- TmPd₅Si (space group P4/mmm): r2SCAN average volume per atom 16.0 Å³/atom
- Ca3SnSe4 (space group P4/mmm): r2SCAN+rVV10 average volume per atom 26.2 Å³/atom
- copper antimony disulfide (space group Pnma): r2SCAN average volume per atom 22.3 Å³/atom [experimental value: volume 20.69 Å³/atom (diffraction)]
- MnFeCo2 (space group Fm-3m): r2SCAN average volume per atom 11.5 Å³/atom
- ordered Mg₀.₂Zn₀.₈Se (space group I4̄): r2SCAN+rVV10 average volume per atom 23.1 Å³/atom
- LiNbN₂ (space group Pnma): r2SCAN average volume per atom 11.8 Å³/atom
- In₁₇TcSe₂₇ (space group P1): r2SCAN+rVV10 average volume per atom 26.1 Å³/atom
- MoRu₃P₂ (space group Pmn2₁): r2SCAN average volume per atom 13.3 Å³/atom
- Mo₃Zn₂N (space group P4₁32): revTPSS average volume per atom 12.8 Å³/atom
- Gd₇YMo₁₂O₄₈ (space group Cm): r2SCAN average volume per atom 17.3 Å³/atom
- RaCaTi₂O₆ (space group P4/mmm): HSE06 average volume per atom 12.2 Å³/atom
- Ca₂Pd₉As₃ (space group C2/c): revTPSS average volume per atom 16.4 Å³/atom
- CaSiTeO₆ (space group P312): r2SCANh average volume per atom 11.7 Å³/atom
- Zr₃Co₄Ge₄ (space group Immm): r2SCAN average volume per atom 15.0 Å³/atom
- Ti₁₁HgB₂₄ (space group R3̄m): r2SCAN average volume per atom 8.8 Å³/atom
- Ca₂TcN₃ (space group C2/c): r2SCAN average volume per atom 14.0 Å³/atom